Formula	Space group	System	Theory	Result	experiment
Sc2S2Se	Immm	-	PBEsol	lowest zone-center optical phonon frequency (negative if imaginary) 69.56 1/cm; average electronic part of the relative permittivity 9.290; polarization-averaged long-wavelength refractive index 3.048	-
SrGe2Te3	P-3m1	-	rev-vdW-DF2	formation energy from the elements -0.63 eV atom⁻¹	-
NbTi3	I4/mmm	-	LAK	density of states within about 0.2 eV of the Fermi energy 1.402 states/eV per atom; Fermi-surface average of vF 2.661 10⁵ m/s	-
CeAgO	P4/nmm	-	PBEsol	incompressibility 73 GPa	-
YSc3In2N6	P3m1	ε_biax = +3% in the (10-10) plane	r2SCAN+D3(BJ)-ATM+SOC	strain energy 27.24 meV per atom; average in-plane normal stress (+ tensile, − compressive) 11.24 GPa	-
Ca4GeTe5	I4	-	PBEsol	polarization-averaged long-wavelength refractive index 3.000	-
ordered In0.25Ga0.75P0.75Sb0.25	R3m	-	PBEsol	modulus of rigidity (Hill average) 37.39 GPa; Young's modulus (Voigt–Reuss–Hill average) 94.79 GPa; single-crystal elastic constant C11 120.6 GPa; single-crystal elastic constant C12 44.44 GPa; single-crystal elastic constant C13 35.30 GPa; single-crystal elastic constant C33 140.3 GPa	-
ordered Cd0.5Zn0.5Se0.25Te0.75	R3m	-	PET-OMAD-S (machine-learned potential)	incompressibility 46 GPa	-
ordered ZnS0.8Te0.2	I-4m2	-	HSE06	calculated bandgap 2.03 eV	-
MgGeO3	P21/m	-	HSE06+D3	calculated bandgap 5.21 eV	MgGeO3 (Pbca): optical gap = 5.68 eV (polycrystal, 295 K, diffuse reflectance)
ordered Sc0.25In0.25Al0.5N	P2/m	-	PBEsol	formation energy from the elements -1.07 eV atom⁻¹	-
Ga2O3	R3m	on the lattice of Al2O3	r2SCAN	avg. NN distance rNN 1.863 Å; first-shell ⟨d⟩ at the Ga site 1.903 Å	-
Nb2CrMn	Fm-3m	-	SCAN	V/N 14.5 Å³ per atom	-
zircon scandium vanadate	-	-	SCAN+rVV10	formation energy from the elements -3.25 eV atom⁻¹	-
Na2Bi2O2SSe	P4mm	-0.75% uniaxial deformation along [001]	BLYP	V/N 20.6 Å³ per atom	-
GdRh2In	I4/mmm	-	HISS	V/N 18.1 Å³ per atom	-
orthorhombic cesium tin bromide	-	-	PET-OMat-S (machine-learned potential)	V/N 39.5 Å³ per atom	-
Au2CuSi	P4/mmm	-	vdW-DF3-opt1	V/N 15.4 Å³ per atom	-
ordered Hf0.75Zr0.25C	Pm-3m	-	HSE06	formation energy from the elements -1.05 eV atom⁻¹	-
2H-NbS2	P63/mmc	+2.4% biaxial strain in the (0001) plane, other dimensions held	HSE06+D3(BJ)	density of states within about 0.2 eV of the Fermi energy 0.791 states/eV per atom; strain energy 17.48 meV per atom; average in-plane normal stress (+ tensile, − compressive) 5.998 GPa	-
Fe4PdPt3	C222	-	r2SCAN	mean Pd–neighbor distance (12 nearest neighbors) 2.700 Å	-
CaMgSn2O6	Imm2	-	HSE06	calculated bandgap 3.55 eV	-
RbFeSe2	C2/c	ε_biax = +1.6% in the (010) plane	HSE12s	largest local spin magnetic moment μ_spin 3.893 μB	unstrained RbFeSe2 (C2/c): ordered moment = 2.66 μB (for Fe, by neutron diffraction)
Mg3AuCu2	P-3m1	-	rSCAN	density of states within about 0.2 eV of the Fermi energy 0.282 states/eV per atom	-
La4Cu3Zn	P4/mmm	P = 8 GPa	r2SCAN	lowest zone-center optical phonon frequency (negative if imaginary) 41.87 1/cm	-
Pd2In	Fd-3m	cell parameters taken from Ni2In	PBEsol	density of states within about 0.2 eV of the Fermi energy 0.601 states/eV per atom	-
barium oxide	P6_3mc	-	r2SCAN+D3(BJ)-ATM	lowest zone-center optical phonon frequency (negative if imaginary) 42.38 1/cm; average electronic part of the relative permittivity 3.645; polarization-averaged long-wavelength refractive index 1.909; extraordinary minus ordinary refractive index 0.028	BaO (Fm-3m): electronic permittivity = 3.9 (from n squared), refractive index = 1.98 (at 589 nm, made by fusion)
orthorhombic magnesium germanium nitride	Pna2_1	-	PBEsol	V/N 11.8 Å³ per atom	-
Sc4SnSiO4	Cmmm	-	MACE-MPA-0 (machine-learned potential)	formation energy from the elements -2.47 eV atom⁻¹	-
Sn2OFBr	Cmme	+5.4% shear deformation between [010] and [001]	r2SCAN	avg. NN distance rNN 2.404 Å; shortest Sn–X distance (X in the first shell) 2.236 Å; maximum first-shell bond length around tin 2.650 Å	-
Nb2NiAl3	R-3m	-	r2SCAN+rVV10	formation energy from the elements -0.56 eV atom⁻¹	-
ordered Ga0.8Al0.2P0.4Sb0.6	Cm	-	HSE12s	hole effective mass (harmonic mean over directions) 0.164 m_e	-